Computed values

compound & space group & case & functional & remark & result & experiment \\
\hline
C (carbon) & - & isolated sheet & rSCAN & without LO-TO splitting & top zone-centre optical mode 1608 cm⁻¹ & - \\
Ba2TiPbO6 (barium titanium lead oxide) & Amm2, orthorhombic & biaxially strained by +1.2% in the (100) plane & SevenNet-l3i5 (machine-learned potential) & - & V/N 16 Å^3/atom & - \\
ordered NaTa0.5Nb0.5O3 & Pmm2, orthorhombic & - & r²SCAN & - & calculated direct band gap 2.571 eV & - \\
Y5AlP6 (yttrium aluminum phosphide) & P-6m2, hexagonal & - & r²SCAN & doubtful: it includes the strain energy of another functional's geometry & ΔEf -1.3 eV atom⁻¹ & - \\
intermetallic AuAg7InPb & Pm, monoclinic & - & vdW-DF-C09 & - & DOS near EF (about ±0.2 eV) 0.295 states/eV per atom & - \\
CoCuSi4 (cobalt copper silicide) & R-3m, rhombohedral & under biaxial strain of +4.5% in the (0001) plane, other dimensions fixed & PBEsol & - & average nearest-neighbour interatomic distance 2.370 angstrom; minimum first-shell distance around Si 2.306 angstrom; longest Si bond length in the first coordination shell 2.849 angstrom & - \\
hexagonal lithium peroxide & P6_3/mmc, hexagonal & under uniaxial strain of -0.5% in the [11-20] direction & PET-MAD-S 1.6 (machine-learned potential) & - & V/N 8 Å^3/atom & unstrained LiO (P63/mmc): volume = 8.47 Å³/atom (diffraction) \\
6H-zinc sulfide & P6_3mc, hexagonal & biaxially strained by -4.5% in the (0001) plane & PBE & - & average electron effective mass 0.18 mₑ & unstrained ZnS (phase not stated): electron mass = 0.28 m_e (300 K) \\